First-principles data

We ran DFT-r2SCAN on YSc3In2N6 (space group P-3m1, #164) and found that its lattice parameter a is 3.286 Å and its lattice parameter c is 15.81 Å.
We ran GAM on a P atom occupying an O lattice site (1-fold site) in Bi2TiO5 (space group Cmc21, #36) (site fraction 1/20) (remark: doubtful: it includes the strain energy of another functional's geometry) and found that its substitution energy E_sub is 5.41 eV.
When Au substituting for Pd (site 2 of 2) in Pd2Al (space group Pnma) (1 in 16) is calculated with DFT-PBEsol, the N(E) within ~0.4 eV of EF is 0.345 states/eV per atom.
When a Pt atom occupying an Ir lattice site in Ir2Rh7 (space group P-31m, #162) (site fraction 1/6) is calculated with DFT-r2SCAN, the lattice parameter a is 4.670 Å, the lattice parameter c is 6.605 Å, the avg. dopant–NN distance (12 neighbors) is 2.717 Å and the volumetric strain based on volume per atom is 0.312 %.
We ran DFT-PBEsol on the (110) face of Sc4Rh5In (space group P4/mmm, #123) (6.8-Å-thick slab) and found that its calculated electronic band gap is 0.00 eV.
When a neutral Bi-on-Al antisite (site 2 of 2) in LaBiAl2O6 (space group R3, #146) (simulation box of 40 atoms) is calculated with DFT-HSE06, the mean outward displacement of first-shell atoms from the defect site is 0.249 Å and the largest host-atom relaxation distance is 0.466 Å.
When Sc2BiSe (space group C2/m, #12) is calculated with r²SCAN+D3(BJ)+SOC, the calculated electronic band gap is 0.00 eV.
We ran DFT-HSE06 on a neutral In monovacancy (site 4 of 5) in In5Al3Sb8 (space group Cm, #8) (simulation box of 48 atoms) (remark: doubtful) and found that its net spin magnetisation per cell is 1 μ_B.
When Ca4Rh4SnSi2GeN4 (space group Pm, #6) is calculated with PET-OMAD-S (machine-learned potential), the ΔEf is -0.88 eV per atom.
We ran DFT-r2SCAN on hexagonal-diamond Ge (space group P63/mmc, #194) and found that its lattice parameter a is 3.993 Å and its lattice parameter c is 6.600 Å. When Ge (P63/mmc) is measured, a = 3.986, c = 6.577 Å (nanostructure, synchrotron X-ray diffraction).
When BaSrCrNbO6 (space group F-43m, #216) is calculated with DFT-HSE06 (remark: not the ground state; doubtful: the cell and its end members may not have kept one structure), the excess enthalpy over a mechanical mixture of Fm-3m Ba2CrNbO6 and Fm-3m Sr2CrNbO6 is 5.827 meV atom⁻¹.
We ran DFT-HSE06 on a thin film exposing the (111) face of YbSn3 (thickness: approx. 11 Å) and found that its electron work function is 3.82 eV.
When the (110) surface of CoPd2Al3 (space group P4/mmm) (4.1 Å film) is calculated with DFT-PBEsol, the surface formation energy is 1.80 J m-2.
When FeRhNi6 (space group P-6m2, #187) is calculated with mBEEF, the N(E) within ~0.4 eV of EF is 0.851 states/eV per atom, the spin polarization around the Fermi energy is -59.30 % and the highest spin magnetic moment among all atomic sites is 3.219 μ_B.
We ran DFT-PBEsol on Ba2CuGe2O7 (space group P-421m) and found that its net magnetization is 0.08 μB per atom.
When a neutral Te monovacancy in Sc3Sb2Te (space group P63/mmc, #194) (48-atom cell, μi = μi(pure element)) is calculated with r²SCAN+SOC (remark: doubtful: it includes the strain energy of another functional's geometry), the defect formation energy is 4.31 eV.
When PtPb2 (space group I4/mcm, #140) is calculated with r²SCAN+SOC, the V/N is 23.7 A^3/atom.
We ran AM05 on a Te atom occupying a Br lattice site (site 2 of 2) in KTl2Br3 (space group C2/m, #12) (site fraction 1/15) (remark: doubtful: it includes the strain energy of another functional's geometry) and found that its substitution energy E_sub is 2.80 eV.
We ran PET-OMAD-S (machine-learned potential) on the (001) face of Ti5VRh6 (space group Immm, #71) (18.1-Å-thick slab) and found that its surface formation energy is 2.21 J m-2.
When Ni8CuRhAl10 (space group I4/mmm) is calculated with DFT-PBEsol, the V/N is 12.0 A^3/atom.
When Rh substituting for Pt (site 3 of 3) in a sheet of VPt3S2Se6 (11.1% Rh) is calculated with HISS, the net spin magnetisation per cell is 4 μ_B and the highest spin magnetic moment among all atomic sites is 1.306 μ_B.
We ran PBEsol+D3(BJ) on the (010) face of CuGe2As3 (space group Cc, #9) (11.9-Å-thick slab) (remark: doubtful: it includes the strain energy of another functional's geometry) and found that its surface formation energy is 1.09 J m-2.
We ran DFT-HSE06 on the (110) surface of Nb2Ru3In (space group P4/mmm) (4.5 Å film) (remark: doubtful: it includes the strain energy of another functional's geometry) and found that its surface formation energy is 1.95 J m-2.
When a Mo atom occupying a Si lattice site in SiC2N4 (space group Pn-3m, #224) (site fraction 1/8) is calculated with DFT-HSE06 (remark: doubtful), the calculated largest energy gap near the Fermi level is 2.268 eV.
We ran rVV10 on Hf substituting for Zr (12-fold site) in Zr3Ni4Si4 (space group Immm) (1 in 9) and found that its N(E) within ~0.4 eV of EF is 0.414 states/eV per atom.
When the (110) face of Li2PtAl (space group F-43m, #216) (12.7-Å-thick slab) is calculated with DFT (LDA) (remark: doubtful: it includes the strain energy of another functional's geometry), the surface formation energy is 1.23 J m-2.
When AuBi2Sb (space group R-3m, #166) is calculated with DFT-HSE06, the calculated electronic band gap is 0.00 eV.
When a neutral P-on-As antisite (site 1 of 2) in Nb8As3P5 (space group Cmm2) (32-atom cell, from the pure elements) is calculated with DFT-HSE06 (remark: doubtful: it includes the strain energy of another functional's geometry), the defect formation energy is -0.64 eV.
We ran r²SCAN+rVV10 on a Zn atom occupying an Al lattice site in Ti3Co4Al (space group P4/mmm, #123) (site fraction 1/4) and found that its N(E) within ~0.4 eV of EF is 0.395 states/eV per atom, its spin polarization around the Fermi energy is 80.07 %, its net spin magnetisation per cell is 10.83 μ_B and its highest spin magnetic moment among all atomic sites is 1.158 μ_B.
We ran DFT-PBEsol on the (100) face of Cu2ZnAl2 (space group Pmmn, #59) (4.1-Å-thick slab) (remark: doubtful) and found that its N(E) within ~0.2 eV of EF is 0.476 states/eV per atom.
When ScPt4Au (space group F-43m, #216) is calculated with SCAN+rVV10, the calculated electronic band gap is 0.00 eV.
We ran HISS on the (110) face of ZrMoO4 (space group I41/amd, #141) (8.8-Å-thick slab) and found that its net magnetization is 0.33 μB per atom.